Calculations on CdNa₂Ge₂S₆ (Cc, monoclinic) with r2SCAN+rVV10 yield an atomic volume of 23.7 Å³ per atom. Experimentally, CdNa2Ge2S6 (Cc) has a volume of 23.93 Å³/atom (293 K, diffraction).

With DFT-r2SCAN, we obtain for FeB (I4₁/amd, tetragonal) an atomic volume of 8.2 Å³ per atom. In the lab, FeB (Pnma) shows a volume of 8.23 Å³/atom (300 K, diffraction).

With DFT-PBEsol, we obtain for lacunar spinel Mo₄AlS₈ (F4̄3m, cubic) an atomic volume of 17.4 Å³ per atom. Measurements on Mo4AlS8 (F-43m) find a volume of 17.65 Å³/atom (diffraction).

Calculations on Al₂Ge₂O₇ (C2/c, monoclinic) with DFT-HSE06 yield an atomic volume of 11.5 Å³ per atom. When it is measured, the volume is 11.39 Å³/atom (diffraction).

Calculations on FeCuAg₂O₄ (C2/m, monoclinic) with r2SCAN+U yield an atomic volume of 12.4 Å³ per atom.

With DFT-r2SCAN, we obtain for WHo₆O₁₂ (R3̄, rhombohedral) an atomic volume of 13.2 Å³ per atom. In the lab, WHo6O12 (R-3) shows a volume of 13.48 Å³/atom (diffraction).

With r2SCAN+U, we obtain for VYbO₃ (P1̄, triclinic) an atomic volume of 10.9 Å³ per atom. In the lab, VYbO3 (Pnma) shows a volume of 10.99 Å³/atom (diffraction).

Calculations on Ti₂Ba₅N₆ (P1̄, triclinic) with HSE06+D3 yield an atomic volume of 18.9 Å³ per atom.

With r2SCAN+U, we obtain for AgCrO4 (P-1) an atomic volume of 14.1 Å³ per atom.

With DFT-r2SCAN, we obtain for CoHo₃O₆ (Cmc2₁, orthorhombic) an atomic volume of 13.0 Å³ per atom.

Calculations on Au₄Mg₂Sr (I4/mmm, tetragonal) with DFT-r2SCAN yield an atomic volume of 20.5 Å³ per atom.

Calculations on BaRh2Ge2 (I4/mmm) with DFT-r2SCAN yield an atomic volume of 21.4 Å³ per atom.

Calculations on TlBrCl (Fmm2, orthorhombic) with HSEsol yield an atomic volume of 35.4 Å³ per atom.

Calculations on Sc3MgIr2 (P4/mmm) with DFT-r2SCAN yield an atomic volume of 19.4 Å³ per atom.

Calculations on FeMnO₃ (Ibca, orthorhombic) with r2SCAN+U yield an atomic volume of 10.5 Å³ per atom.

With r2SCAN+rVV10, we obtain for CuEr₅S₄ (C2/m, monoclinic) an atomic volume of 20.4 Å³ per atom.

Calculations on Y₂SrSe₄ (Pnma, orthorhombic) with r2SCAN+rVV10 yield an atomic volume of 27.5 Å³ per atom.

With r2SCAN+rVV10, we obtain for ZnLiPS₄ (I4̄, tetragonal) an atomic volume of 20.9 Å³ per atom. As measured, it has a volume of 20.96 Å³/atom (diffraction).

Calculations on La₄N₃F (Cmmm, orthorhombic) with DFT-r2SCAN yield an atomic volume of 18.3 Å³ per atom.

Calculations on Hf2ZrN2 (R-3m) with DFT-r2SCAN yield an atomic volume of 14.1 Å³ per atom.

Calculations on Ta₃BiO₉ (P2₁/m, monoclinic) with r2SCAN+rVV10 yield an atomic volume of 12.7 Å³ per atom.

With r2SCAN+rVV10, we obtain for Bi₂PdK₂ (Cmcm, orthorhombic) an atomic volume of 33.3 Å³ per atom.

Calculations on Al₂C (P6₃/mmc, hexagonal) with DFT-r2SCAN yield an atomic volume of 13.1 Å³ per atom.

Calculations on ZnAg₃La₂ (Cm, monoclinic) with DFT-r2SCAN yield an atomic volume of 23.8 Å³ per atom.

Calculations on 6H-perovskite Ir₂MgBa₃O₉ with DFT-r2SCAN yield an atomic volume of 13.7 Å³ per atom.

With r2SCANh, we obtain for Cd2Zn2Te3Se (C2) an atomic volume of 30.0 Å³ per atom.

With DFT-r2SCAN, we obtain for Ba2CaGe2N2 (P21/m) an atomic volume of 24.0 Å³ per atom.

With DFT-r2SCAN, we obtain for Zr₆CN₂ (P3̄1m, trigonal) an atomic volume of 16.7 Å³ per atom.

With DFT-r2SCAN, we obtain for D019 Co3Pt (P63/mmc) an atomic volume of 12.0 Å³ per atom.

With DFT-r2SCAN, we obtain for AuRb₂I₄ (P4/mmm, tetragonal) an atomic volume of 46.8 Å³ per atom.

With DFT-r2SCAN, we obtain for SrLa2Co (R3m) an atomic volume of 36.8 Å³ per atom.

With DFT-r2SCAN, we obtain for Al₂CuAsSe₂ (I4̄m2, tetragonal) an atomic volume of 22.0 Å³ per atom.